Simulation summary

SiO2: α-quartz with 1 B, 2 O and 1 H added, structure ba5444 | Our DFT code (PBEsol) | total energy change from the initial state: -13.32 eV
Hf₃Nb₂Ga₃ (P6₃/mcm, #193) | DFT (r2SCAN) | atomic volume: 18 Å³/atom; vs experiment: volume = 18.30 Å³/atom (diffraction)
(211) B2 PdCu surface (Pm3̄m, #221) | DFT-PBE | workfunction: 4.8 eV
NaCl-type americium(II) oxide | DFT (r2SCAN) | ρ: 13.43 g/cm3 | formation energy with respect to competing phases: 34 meV atom⁻¹ | atomisation energy per atom: 5.36 eV per atom | N(EF): 0.57 per eV per atom; vs experiment: density = 13.397 g/cm³ (fcc)
(221) B2 PtAl surface (Pm3̄m, #221) | DFT-PBE | γ_surf: 1.2 J/m^2
Pd/Pd(100) (T = 390 K, F = 0.3 ML/s) | DFT-PBE | energy barrier for adatom migration on a terrace: 0.730 eV | activation energy for step descent: 0.856 eV
SnS, doped with 10^19.7 cm⁻³ Na, grown at 700 °C with anion share 1 | VASP (PBEsol with hybrid band edges) | log10 of the hole concentration in cm⁻³: 19.97 | thermal ionisation energy of the acceptor: 0.00140 eV | base-10 logarithm of the compensating charge per cubic centimeter: 15.04 | log10 of the solid solubility limit in atoms/cm³: 20.55 | chemical-potential supersaturation: -0.345 eV
SnSi₁₀N₁₂ (I4̄3m, #217) | DFT (r2SCAN) | atomic volume: 12 Å³/atom
zinc-doped GaAs with a dopant concentration of 10^18.75 cm⁻³, annealed at 350 °C after growth at 550 °C, an anion share of 0.8 and a hydrogen partial pressure of 10^−3.5 bar | VASP (PBEsol with hybrid band edges) | log10 of the hole concentration in cm⁻³: 18.75 | base-10 logarithm of the compensating charge per cubic centimeter: 15.77 | chemical-potential supersaturation: -0.289 eV
Fe₃GaAlB₃ (Cmcm, #63) | DFT (r2SCAN) | magnetization M: 0.0 Bohr magnetons per atom
KAgSc₂S₄ (R3m, #160) | DFT (r2SCAN) | calculated band gap Eg: 1.5 eV
(100) Pt₂AuGa surface (P2/m, #10) | DFT (r2SCAN) | γ_surf: 1.1 J/m^2
CsPt₂Si₂ (I4/mmm, #139) | DFT (r2SCAN) | calculated band gap Eg: 0.0 eV
(0001) Ti₂Ta₂Hg₂C₃ surface (P3̄m1, #164) | r2SCAN+rVV10 | workfunction: 4.6 eV
monoclinic Pt₃Si | DFT (r2SCAN) | atomic volume: 15 Å³/atom
Ca₂LaYNi₈ (R3m, #160) | DFT (r2SCAN) | ρ: 7.04 g/cm3 | atomisation energy per atom: 4.35 eV per atom | N(EF): 0.966 per eV per atom